Simulation summary

r²SCAN predicts that PbAg$_{2}$SrS$_{4}$ in I$\bar{4}$2m (+0.75% uniaxial strain along [100]) has a cell length c of 7.793 Å, a ρ$_{calc}$ of 5.569 g cm⁻³, a ⟨d$_{NN}$⟩ of 2.611 Å, a minimum first-shell coordination distance d$_{min}$ of S of 2.490 Å, a longest S bond length in the first coordination shell of 2.493 Å and a mean transverse strain ε$_{trans}$ of -0.243 %. r²SCAN gives Ni7Al in I4/mmm (-1.5% biaxial strain in the (100) plane) a cell length c of 13.82 Å, a ρ$_{calc}$ of 8.563 g cm⁻³, a ⟨d$_{NN}$⟩ of 2.427 Å, a minimum first-shell coordination distance d$_{min}$ of Ni of 2.407 Å, a longest Ni bond length in the first coordination shell of 2.503 Å and a perpendicular strain ε$_{⊥}$ along the (100) normal of 1.724 %. r²SCAN predicts that InAgAuPd in I$\bar{4}$m2 (-2.4% biaxial strain in the (100) plane) has a cell length c of 7.608 Å, a ρ$_{calc}$ of 12.71 g cm⁻³, a ⟨d$_{NN}$⟩ of 2.796 Å, a minimum first-shell coordination distance d$_{min}$ of Au of 2.805 Å, a longest Au bond length in the first coordination shell of 3.008 Å and a perpendicular strain ε$_{⊥}$ along the (100) normal of 3.691 %. r²SCAN predicts that Ni$_{3}$Ba in R$\bar{3}$m (+2% uniaxial strain along [0001]) (remark: doubtful) has a cell length c of 16.27 Å, a minimum first-shell coordination distance d$_{min}$ of Ba of 2.928 Å and a longest Ba bond length in the first coordination shell of 2.928 Å. r²SCAN gives AlInP$_{2}$ in P$\bar{4}$m2 (+1.5% biaxial strain in the (100) plane) a cell length c of 11.57 Å, a ρ$_{calc}$ of 3.602 g cm⁻³, a ⟨d$_{NN}$⟩ of 2.458 Å, a minimum first-shell coordination distance d$_{min}$ of In of 2.540 Å, a longest In bond length in the first coordination shell of 2.562 Å and a perpendicular strain ε$_{⊥}$ along the (100) normal of -0.916 %. r²SCAN predicts that tetragonal lead titanate in P4mm (+1% biaxial strain in the (100) plane) (remark: doubtful: two programs disagree under PBEsol) has a cell length c of 4.531 Å. As measured, unstrained PbTiO3 (tetragonal perovskite, P4mm) has a = 3.9, c = 4.142 Å (298 K, X-ray powder diffraction). r²SCAN predicts that hexagonal diamond silicon (+3% biaxial strain in the (10-10) plane) has a cell length c of 6.525 Å, a ρ$_{calc}$ of 2.212 g cm⁻³, a ⟨d$_{NN}$⟩ of 2.361 Å, a minimum first-shell coordination distance d$_{min}$ of Si of 2.361 Å, a longest Si bond length in the first coordination shell of 2.428 Å and a perpendicular strain ε$_{⊥}$ along the (10$\bar{1}$0) normal of -1.199 %. In experiments on unstrained Si (Si(IV), hexagonal hP4, P63/mmc), a = 3.8, c = 6.28 Å (293 K, metastable phase). In experiments on unstrained Si (cubic, Fd-3m), the density is 2.328 g/cm³ (300 K). r²SCAN gives LaCu2Ga3 in P6/mmm (+0.8% biaxial strain in the (10-10) plane) a cell length c of 4.136 Å, a ρ$_{calc}$ of 7.540 g cm⁻³, a ⟨d$_{NN}$⟩ of 2.673 Å, a minimum first-shell coordination distance d$_{min}$ of Cu of 2.575 Å, a longest Cu bond length in the first coordination shell of 2.598 Å and a perpendicular strain ε$_{⊥}$ along the (10$\bar{1}$0) normal of -0.619 %. r²SCAN predicts that Ga$_{3}$B$_{4}$P$_{7}$ in I$\bar{4}$m2 (-2% biaxial strain in the (100) plane) has a cell length c of 34.78 Å, a ρ$_{calc}$ of 3.818 g cm⁻³, a ⟨d$_{NN}$⟩ of 2.063 Å, a minimum first-shell coordination distance d$_{min}$ of B of 2.001 Å, a longest B bond length in the first coordination shell of 2.042 Å and a perpendicular strain ε$_{⊥}$ along the (100) normal of 0.882 %. r2SCAN+D3(BJ) predicts that GaBNAs in P$\bar{6}$m2 (remark: doubtful: two programs disagree under rev-vdW-DF2) has a cell length c of 6.910 Å. HSE06 predicts that RuLaSrBaO$_{6}$ in R3 (-1.5% uniaxial strain along [11-20]) (remark: not the ground state) has a cell length c of 14.47 Å, a ρ$_{calc}$ of 6.176 g cm⁻³, a ⟨d$_{NN}$⟩ of 2.124 Å, a minimum first-shell coordination distance d$_{min}$ of Ru of 1.942 Å, a longest Ru bond length in the first coordination shell of 1.960 Å and a mean transverse strain ε$_{trans}$ of 0.658 %. r²SCAN predicts that CuF3 in R-3c (-2.4% biaxial strain in the (10-10) plane) has a cell length c of 12.62 Å, a ρ$_{calc}$ of 4.368 g cm⁻³, a ⟨d$_{NN}$⟩ of 1.845 Å, a minimum first-shell coordination distance d$_{min}$ of F of 1.836 Å, a longest F bond length in the first coordination shell of 1.885 Å and a perpendicular strain ε$_{⊥}$ along the (10$\bar{1}$0) normal of 1.564 %. r²SCAN predicts that wurtzite beryllium oxide in P6$_{3}$mc (+2% biaxial strain in the (10-10) plane) has a cell length c of 4.457 Å, a ρ$_{calc}$ of 2.940 g cm⁻³, a ⟨d$_{NN}$⟩ of 1.645 Å, a minimum first-shell coordination distance d$_{min}$ of Be of 1.645 Å, a longest Be bond length in the first coordination shell of 1.680 Å and a perpendicular strain ε$_{⊥}$ along the (10$\bar{1}$0) normal of -0.884 %. Experiment gives unstrained BeO (hexagonal, P63mc) a = 2.69, c = 4.37 Å. Experiment gives unstrained BeO (wurtzite, P63mc) a density of 3.01 g/cm³ (X-ray density). r²SCAN predicts that rocksaline MoMgN$_{2}$ (+1.5% biaxial strain in the (10-10) plane) has a cell length c of 10.68 Å, a ρ$_{calc}$ of 6.234 g cm⁻³, a ⟨d$_{NN}$⟩ of 2.126 Å, a minimum first-shell coordination distance d$_{min}$ of Mg of 2.161 Å, a longest Mg bond length in the first coordination shell of 2.182 Å and a perpendicular strain ε$_{⊥}$ along the (10$\bar{1}$0) normal of -0.638 %. Experiment gives unstrained MoMgN2 (P63/mmc) c = 10.472 Å (powder XRD). r²SCAN gives Al5N2P3 in R3m (-2.4% uniaxial strain along [11-20]) a cell length c of 44.46 Å, a ρ$_{calc}$ of 2.665 g cm⁻³, a ⟨d$_{NN}$⟩ of 2.076 Å, a minimum first-shell coordination distance d$_{min}$ of N of 1.893 Å, a longest N bond length in the first coordination shell of 2.157 Å and a mean transverse strain ε$_{trans}$ of 0.597 %. r²SCAN predicts that Au$_{8}$SF$_{6}$ in R$\bar{3}$ (remark: doubtful: two programs disagree under PBEsol) has a cell length c of 9.852 Å and a ⟨d$_{NN}$⟩ of 2.164 Å. r²SCAN predicts that CrTiC in P4/nmm (remark: doubtful) has a cell length c of 7.043 Å. r²SCAN gives Mo$_{3}$Nb$_{5}$ in P4/mmm (-1% biaxial strain in the (100) plane) a cell length c of 12.88 Å, a ρ$_{calc}$ of 9.314 g cm⁻³, a ⟨d$_{NN}$⟩ of 2.763 Å, a minimum first-shell coordination distance d$_{min}$ of Mo of 2.753 Å, a longest Mo bond length in the first coordination shell of 2.791 Å and a perpendicular strain ε$_{⊥}$ along the (100) normal of 0.708 %. r²SCAN gives β-tin (+1.2% biaxial strain in the (100) plane) a cell length c of 3.233 Å, a ρ$_{calc}$ of 7.081 g cm⁻³, a ⟨d$_{NN}$⟩ of 3.047 Å, a minimum first-shell coordination distance d$_{min}$ of Sn of 3.047 Å, a longest Sn bond length in the first coordination shell of 3.233 Å and a perpendicular strain ε$_{⊥}$ along the (100) normal of -1.390 %. In experiments on unstrained Sn (β (white tin), body-centred tetragonal, I41/amd), a = 5.831, c = 3.181 Å. In experiments on unstrained Sn (β (white), I41/amd), the density is 7290 kg/m³, or 7.29 g/cm³ (293 K). r2SCAN+D3(BJ) gives 2H-tungsten diselenide (-1.5% uniaxial strain along [11-20]) a cell length c of 13.11 Å, a ρ$_{calc}$ of 9.299 g cm⁻³, a ⟨d$_{NN}$⟩ of 2.523 Å, a minimum first-shell coordination distance d$_{min}$ of Se of 2.523 Å, a longest Se bond length in the first coordination shell of 2.534 Å and a mean transverse strain ε$_{trans}$ of 0.270 %. When unstrained WSe2 (2H, P63/mmc) is measured, a = 3.282, c = 12.937 Å. When unstrained WSe2 (hexagonal, P63/mmc) is measured, the density is 9 g/cm³. r²SCAN predicts that Ga$_{2}$SiS in I$\bar{4}$2d (+1% uniaxial strain along [100]) has a cell length c of 11.21 Å, a ρ$_{calc}$ of 3.837 g cm⁻³, a ⟨d$_{NN}$⟩ of 2.394 Å, a minimum first-shell coordination distance d$_{min}$ of S of 2.444 Å, a longest S bond length in the first coordination shell of 2.450 Å and a mean transverse strain ε$_{trans}$ of -0.326 %. r²SCAN gives ZnCd$_{2}$BeS$_{4}$ in R3m (+2.4% uniaxial strain along [11-20]) a cell length c of 38.77 Å, a ρ$_{calc}$ of 4.184 g cm⁻³, a ⟨d$_{NN}$⟩ of 2.320 Å, a minimum first-shell coordination distance d$_{min}$ of Be of 2.062 Å, a longest Be bond length in the first coordination shell of 2.360 Å and a mean transverse strain ε$_{trans}$ of -0.759 %. r2SCAN+D3(BJ) gives rubidium hexachlorozirconate (Rb$_{2}$ZrCl$_{6}$) in R$\bar{3}$ (+2.4% biaxial strain in the (11-20) plane) a cell length c of 17.89 Å, a ρ$_{calc}$ of 2.968 g cm⁻³, a ⟨d$_{NN}$⟩ of 2.702 Å, a minimum first-shell coordination distance d$_{min}$ of Zr of 2.469 Å, a longest Zr bond length in the first coordination shell of 2.478 Å and a perpendicular strain ε$_{⊥}$ along the (11$\bar{2}$0) normal of -1.305 %. In experiments on unstrained Rb2ZrCl6 (Fm-3m), the density is 2.94 g/cm³ (298 K). r²SCAN predicts that beta-tellurium trioxide (-1.6% biaxial strain in the (10-10) plane) has a cell length c of 12.87 Å, a ρ$_{calc}$ of 6.463 g cm⁻³, a ⟨d$_{NN}$⟩ of 1.906 Å, a minimum first-shell coordination distance d$_{min}$ of Te of 1.904 Å, a longest Te bond length in the first coordination shell of 1.914 Å and a perpendicular strain ε$_{⊥}$ along the (10$\bar{1}$0) normal of 0.960 %. As measured, unstrained TeO3 (R-3c) has a = 4.9, c = 13.02 Å (powder X-ray diffraction) and a density of 5.08 g/cm³ (288 to 298 K). r²SCAN gives wurtzite cadmium selenide in P6$_{3}$mc (+2% biaxial strain in the (10-10) plane) a cell length c of 7.226 Å, a ρ$_{calc}$ of 5.399 g cm⁻³, a ⟨d$_{NN}$⟩ of 2.664 Å, a minimum first-shell coordination distance d$_{min}$ of Cd of 2.664 Å, a longest Cd bond length in the first coordination shell of 2.685 Å and a perpendicular strain ε$_{⊥}$ along the (10$\bar{1}$0) normal of -2.223 %. When unstrained CdSe (cadmoselite, wurtzite type, P63mc) is measured, the density is 5.66 g/cm³ (X-ray density). When unstrained CdSe (wurtzite, P63mc) is measured, a = 4.3, c = 7.002 Å. r²SCAN predicts that rhombohedral CuLaO$_{3}$ (-1.5% biaxial strain in the (10-10) plane) has a cell length c of 12.98 Å, a ρ$_{calc}$ of 7.370 g cm⁻³, a ⟨d$_{NN}$⟩ of 2.039 Å, a minimum first-shell coordination distance d$_{min}$ of Cu of 1.922 Å, a longest Cu bond length in the first coordination shell of 1.954 Å and a perpendicular strain ε$_{⊥}$ along the (10$\bar{1}$0) normal of 1.572 %. Experimentally, unstrained CuLaO3 (R-3c) has a = 5.499, c = 13.217 Å (diffraction). HSE06 predicts that lithium peroxide (LiO) in P4$_{2}$/mnm (-1.6% uniaxial strain along [100]) has a cell length c of 3.404 Å, a ρ$_{calc}$ of 1.972 g cm⁻³, a ⟨d$_{NN}$⟩ of 1.694 Å, a minimum first-shell coordination distance d$_{min}$ of Li of 1.907 Å, a longest Li bond length in the first coordination shell of 1.920 Å and a mean transverse strain ε$_{trans}$ of 0.679 %. Experimentally, unstrained LiO (P63/mmc) has a density of 2.26 g/cm³. r²SCAN gives InRh$_{2}$Fe in P4/mmm (-1.5% uniaxial strain along [100]) a cell length c of 6.258 Å, a ρ$_{calc}$ of 10.47 g cm⁻³, a ⟨d$_{NN}$⟩ of 2.649 Å, a minimum first-shell coordination distance d$_{min}$ of In of 2.770 Å, a longest In bond length in the first coordination shell of 3.136 Å and a mean transverse strain ε$_{trans}$ of 0.686 %. PBEsol predicts that corundum vanadium sesquioxide (-3% biaxial strain in the (10-10) plane) has a cell length c of 13.80 Å, a ρ$_{calc}$ of 5.450 g cm⁻³, a ⟨d$_{NN}$⟩ of 1.919 Å, a minimum first-shell coordination distance d$_{min}$ of O of 1.918 Å, a longest O bond length in the first coordination shell of 2.010 Å and a perpendicular strain ε$_{⊥}$ along the (10$\bar{1}$0) normal of 3.679 %. As measured, unstrained V2O3 (corundum, R-3c) has a = 4.95, c = 14 Å and a density of 4.843 g/cm³. r²SCAN predicts that RbCdBiF6 in P312 (remark: doubtful: two programs disagree under PBEsol) has a cell length c of 5.700 Å. r²SCAN gives Tl$_{2}$O$_{6}$BrCl in R3m (remark: doubtful: two programs disagree under PBEsol) a cell length c of 16.34 Å. r²SCAN gives SnGe$_{7}$C$_{2}$ in I$\bar{4}$m2 (+1% biaxial strain in the (100) plane) a cell length c of 27.84 Å, a ρ$_{calc}$ of 5.580 g cm⁻³, a ⟨d$_{NN}$⟩ of 2.264 Å, a minimum first-shell coordination distance d$_{min}$ of Sn of 2.608 Å, a longest Sn bond length in the first coordination shell of 2.613 Å and a perpendicular strain ε$_{⊥}$ along the (100) normal of -0.697 %.